DFT results

* Sc₂SnO₅ (space group Cmcm): PBEsol volume 13 Å³ per atom
* Be₂Ge₂AsP₃ (space group Pm): PBE volume 19 Å³ per atom
* rock-salt PbTe (space group Fm-3m): PBEsol volume 33 Å³ per atom [measured: volume 33.90 Å³/atom (diffraction)]
* MoAsBr (space group R3m): PET-MAD-S 1.6+D3(BJ) (machine-learned potential) volume 21 Å³ per atom